wurtzite LiF (P63mc)
functional: DFT (PBEsol)
volume: 10.0 Å³/atom
measured: LiF (Fm-3m): volume 8.17 Å³/atom (diffraction)

hexagonal LiRu₃Si₂ (lithium ruthenium silicide) (P6/mmm)
functional: r2SCAN meta-GGA
net magnetic moment: 0.40 μB/atom

tetragonal La₂ScAlO₆ (lanthanum scandium aluminum oxide) (I4/m)
functional: r2SCAN meta-GGA
mean electron effective mass: 0.67 m_e

hexagonal intermetallic Ni₃Au₃Sn₂ (P6̄m2)
functional: DFT (PBEsol)
volume: 15.8 Å³/atom

tetragonal NaGdO₂ (sodium gadolinium oxide) (I4₁/amd), (001)-plane biaxial strain: +2%
functional: PET-OMat-S (machine-learned potential)
volume: 14.7 Å³/atom
measured: unstrained NaGdO2 (I41/amd): volume 14.28 Å³/atom (diffraction)

orthorhombic ordered Mg₀.₇₅Zn₀.₂₅O (Cmmm)
functional: SevenNet-l3i5+D3(BJ) (machine-learned potential)
volume: 9.5 Å³/atom

rhombohedral Ge1 Hf1 Mg2 O6 (R3)
functional: DFT (PBE)
shear modulus (Hill average): 79.69 GPa
Young's modulus (Hill average): 204.0 GPa
elastic constant C11: 284.2 GPa
elastic constant C12: 125.4 GPa
elastic constant C13: 82.13 GPa

monoclinic HfTiNi₂Si₄ (hafnium titanium nickel silicide) (Pm), +1% [100] uniaxial strain
functional: DFT (PBE)
longest distance from Hf to its first shell of neighbours: 3.107 Å
mean transverse strain: -0.330 %